TlNbOBr₄ (C2) was studied in r2SCAN+rVV10 (remark: without LO-TO splitting), where its highest phonon wavenumber at q = 0 (without LO–TO splitting) equals 695 cm^-1. Mo3Ni2 (C2/m) was studied in PBEsol, where its ΔH_f equals -0.03 eV atom⁻¹. Within rVV10, SO₃ (P2₁/c) is found to have an atomic volume of 13.2 Å³ per atom. Measurements on SO3 (P21/c) find a volume of 13.78 Å³/atom (diffraction). Within MS1, Sc4La (I4/m) is found to have an atomic volume of 27.3 Å³ per atom. Within r²SCAN, Mo₄N₃ (I4/mmm) is found to have a calculated band gap E_g of 0.00 eV. CdZnSi₂SbP₃ (P1) was studied in HSE06 (remark: without LO-TO splitting), where its highest phonon wavenumber at q = 0 (without LO–TO splitting) equals 480 cm^-1. SnS₂ (P2₁/c) was studied in rVV10, where its lowest optical phonon frequency at Γ (imaginary shown as negative) equals 37.82 cm^-1. CuAlSe₂ (P4₂/m) (under biaxial strain of +0.75% in the (001) plane) was studied in SOGGA, where its strain-induced change in total energy equals 0.207 meV/atom and its average of the two in-plane principal stresses (tension taken as positive) equals 0.264 GPa. Within PBEsol, In₃Al₂P₃Sb₂ (R3m) (+1.5% shear, axes [11-20] and [0001]) is found to have a strain-induced change in total energy of 0.467 meV/atom and a shear stress of 0.374 GPa. Mg3Rh2Ir (Cmmm) was studied in r²SCAN, where its room-temperature resistivity equals 5.7 uOhm cm. MgInBr₂Cl (P4/mmm) was studied in LAK, where its atomic volume equals 28.5 Å³ per atom. SiGe (I2₁3) (lattice fixed to that of SiSn) was studied in rev-vdW-DF2, where its electronic density of states near the Fermi level (within about 0.4 eV) equals 0.206 states/eV per atom. LiRu₂Si (Fm-3m) was studied in WC, where its electronic density of states near the Fermi level (within about 0.2 eV) equals 0.954 states/eV per atom and its average Fermi velocity equals 5.297 10⁵ m/s. Within r2SCAN+rVV10, ZnS (P3m1) (+2% biaxial strain in the (11-20) plane, other dimensions held) is found to have a strain-induced change in total energy of 8.794 meV/atom and an average of the two in-plane principal stresses (tension taken as positive) of 3.498 GPa. Within HSE06+BSE, BaLa₂SnO₆ (R3) (+3% uniaxial deformation along [0001], cell otherwise fixed) is found to have a RI at 589 nm (incl. excitons) of 2.069. HfTiZr₂N (Pmmm) was studied in r²SCAN, where its atomic volume equals 17.5 Å³ per atom.